Computed values

1. Al5Au6Ag [P3m1, trigonal]: GGA-PBEsol formation energy -0.15 eV per atom
2. ZrTiSr2S6 [P4/mmm, tetragonal]: LAK (remark: doubtful: it includes the strain energy of another functional's geometry) formation energy -1.82 eV per atom
3. rock salt vanadium(IV) carbide: AM05 formation energy -0.54 eV per atom [experiment: formation enthalpy = -100.9 kJ/mol (298 K)]
4. ZnSnO2 [P4mm]: DFT-LDA formation energy -1.35 eV per atom
5. In2ScYN4 [C2, monoclinic]: rSCAN (remark: doubtful: it includes the strain energy of another functional's geometry) formation energy -0.99 eV per atom
6. SnPb2Hg [Cm, monoclinic]: r2SCAN meta-GGA formation energy 0.08 eV per atom
7. elpasolite cesium sodium lanthanum chloride [Fm-3m, cubic]: r2SCAN+rVV10 (remark: doubtful: it includes the strain energy of another functional's geometry) formation energy -2.51 eV per atom [experiment: formation enthalpy = -2391 kJ/mol (ideal cryolite (elpasolite), cubic, single crystal, 298 K, solution calorimetry with thermochemical cycle)]
8. TiIn [R-3m]: r2SCAN meta-GGA formation energy -0.07 eV per atom
9. Ni6NbTa [P4/mmm, tetragonal]: GGA-PBE formation energy -0.18 eV per atom
10. GeS (germanium(II) sulfide) [F-43m, cubic]: PET-OMAD-S (machine-learned potential) (remark: doubtful: it includes the strain energy of another functional's geometry) formation energy 0.06 eV per atom [experiment: GeS (Pnma): formation enthalpy = -69 kJ/mol (298 K)]
11. WZn6O8 [Fm-3m, cubic]: DFT-LDA formation energy -1.53 eV per atom
12. CrMo2Zr3N6 [P3m1, trigonal]: SevenNet-0 (machine-learned potential) (remark: not the ground state) formation energy -0.85 eV per atom